Simulation summary

With GGA-PBEsol, we obtain for FeRu$_{4}$Co$_{4}$Ni in P4/m an average volume per atom of 11.7 Å³ per atom.
With r2SCAN meta-GGA, we obtain for Sn$_{5}$CdTe$_{3}$Se$_{3}$ in P1 an average volume per atom of 30.4 Å³ per atom.
With GGA-PBEsol, we obtain for NbIr in P2$_{1}$/m an average volume per atom of 15.7 Å³ per atom. Experiment gives NbIr (P4/mmm) a volume of 15.65 Å³/atom (diffraction).
With r2SCAN+rVV10, we obtain for CaMgP$_{2}$Se$_{6}$ in R3 an average volume per atom of 25.4 Å³ per atom.
With DFT-LDA, we obtain for ScAlCl$_{6}$ in R3 an average volume per atom of 21.9 Å³ per atom.
Calculations on Ba$_{2}$Zn$_{6}$In in P$\bar{3}$m1 with DFT-LDA yield an average volume per atom of 20.8 Å³ per atom.
Calculations on Ca$_{3}$Zn$_{4}$ in Immm with GGA-PBEsol yield an average volume per atom of 23.4 Å³ per atom.
With GGA-PBEsol, we obtain for CrIr$_{2}$Rh in Ama2 an average volume per atom of 13.2 Å³ per atom.
With r2SCAN+SOC, we obtain for TaRh in P4/mmm an average volume per atom of 15.6 Å³ per atom.
With EAM (force field), we obtain for AgCu$_{3}$ in Imma an average volume per atom of 13.3 Å³ per atom.
Calculations on GaVO$_{4}$ (gallium orthovanadate) in Cmcm with GGA-PBEsol yield an average volume per atom of 11.5 Å³ per atom.
With rVV10, we obtain for FeRhSe2 in P-4m2 an average volume per atom of 20.0 Å³ per atom.
With GGA-PBEsol, we obtain for Sc$_{2}$Co$_{3}$RhSn$_{2}$ in Fmmm an average volume per atom of 15.0 Å³ per atom.
With HSE06 hybrid DFT, we obtain for NpH$_{2}$ (neptunium dihydride) in Fm$\bar{3}$m (remark: not the ground state; doubtful: the cells may be in different spin or electronic states, so their differences needn't come from the stated change) an average volume per atom of 11.7 Å³ per atom.
Calculations on LiAg$_{4}$Cu in Amm2 with PET-MAD-S 1.6 (machine-learned potential) yield an average volume per atom of 16.0 Å³ per atom.
Calculations on Ba$_{2}$Ir$_{2}$BGe$_{2}$ in C2/m with PET-OMAD-S (machine-learned potential) yield an average volume per atom of 22.5 Å³ per atom.
Calculations on Ca$_{4}$PBr$_{5}$ in C2/m with r2SCAN meta-GGA yield an average volume per atom of 30.7 Å³ per atom.
Calculations on MgRuO$_{3}$ in P6$_{3}$22 with GGA-PBEsol yield an average volume per atom of 10.9 Å³ per atom.
With HSEsol, we obtain for Pd$_{2}$Ni$_{2}$AsP in P4mm an average volume per atom of 12.9 Å³ per atom.
With r2SCAN meta-GGA, we obtain for BaLaVO$_{4}$ in Cmcm an average volume per atom of 14.3 Å³ per atom.
With MEAM (force field), we obtain for CrFe$_{3}$Co$_{4}$ in Fmm2 an average volume per atom of 11.5 Å³ per atom.
Calculations on BaRuIrAs$_{2}$ in I$\bar{4}$m2 with PET-MAD-S 1.6 (machine-learned potential) yield an average volume per atom of 21.5 Å³ per atom.
With MACE-MPA-0 (machine-learned potential), we obtain for Pt$_{3}$Ni$_{4}$ in Immm an average volume per atom of 13.1 Å³ per atom.
With PET-OMat-S (machine-learned potential), we obtain for AuBi2Te in R-3m an average volume per atom of 29.9 Å³ per atom.